DFT results

intermetallic Hf₂IrAgSn₂ [R3m, rhombohedral] by PET-OMat-S+D3(BJ) (machine-learned potential) => formation energy -0.5 eV per atom
tin aluminum indium nitride Sn₄AlInN₂ [P-6m2, hexagonal] by PW91 (remark: doubtful: it includes the strain energy of another functional's geometry) => formation energy 0.3 eV per atom
Ga₂NP [Pmn2₁, orthorhombic] by PBEsol => formation energy -0.3 eV per atom
Cr₂AlSbSe₆ [R3, rhombohedral] by MACE-MPA-0 (machine-learned potential) => formation energy -0.5 eV per atom
HfGeO₄ [P4/nbm, tetragonal] by r2SCAN => formation energy -2.9 eV per atom
HfWN2 [P-6m2] by PBE => formation energy -0.9 eV per atom
intermetallic Fe₅Ni₃ [C2, monoclinic] by PBEsol => formation energy 0.0 eV per atom
TiW₃CN₃ [P3m1, trigonal] by PBE => formation energy -0.4 eV per atom
AgSbAsI [Pmc2₁, orthorhombic] by PET-OMAD-S (machine-learned potential) (remark: doubtful: it relaxed to a cell whose proportions differ from the given one's by over 8%) => formation energy 0.2 eV per atom
gallium scandium oxide Ga₃ScO₆ [R3, rhombohedral] by PW91 (remark: doubtful: it includes the strain energy of another functional's geometry) => formation energy -2.2 eV per atom
ordered Cd₀.₆₂₅Hg₀.₃₇₅Te [Cm, monoclinic] by PBEsol+D3(BJ) (remark: doubtful: it includes the strain energy of another functional's geometry) => formation energy -0.1 eV per atom
AgPF₄ [Cmmm, orthorhombic] by PBEsol => formation energy -1.5 eV per atom
ordered Hf₀.₇₅Ti₀.₂₅S₂ [I-42m, tetragonal] by PBE => formation energy -1.3 eV per atom
Cd₄S₂SeTe [R3m, rhombohedral] by PBEsol => formation energy -0.5 eV per atom
In3Al2P5 [R3m] by PBE+D3(BJ) (remark: doubtful: it includes the strain energy of another functional's geometry) => formation energy -0.3 eV per atom
TiFe [Pm-3m] by PBEsol => formation energy -0.5 eV per atom; vs experiment: formation enthalpy -45 kJ/mol (at 298 K, by solution calorimetry)
intermetallic Zr₂NiCo₃ [R-3m, rhombohedral] by MACE-MPA-0 (machine-learned potential) => formation energy -0.3 eV per atom
Zn7S4Se3 [R3m], R3m order with 29% unlike pairs by r2SCAN => formation energy -0.9 eV per atom
AlWCN [P3m1, trigonal] by PBEsol => formation energy -0.3 eV per atom
ordered Ge₀.₇₅Si₀.₂₅O₂ [C2/m, monoclinic] by PBEsol => formation energy -2.0 eV per atom
ZrSSe [P3m1, trigonal] by MACE-MPA-0 (machine-learned potential) (remark: doubtful: it includes the strain energy of another functional's geometry) => formation energy -1.4 eV per atom
niobium zirconium nitride NbZrN₂ [P-6m2, hexagonal] by LDA => formation energy -1.8 eV per atom
NiMn [R-3m] by vdW-DF2 (remark: doubtful: it relaxed to a cell whose proportions differ from the given one's by over 8%) => formation energy 0.0 eV per atom
indium gallium aluminum phosphide InGaAlP₃ [P3m1, trigonal] by SevenNet-l3i5 (machine-learned potential) => formation energy -0.4 eV per atom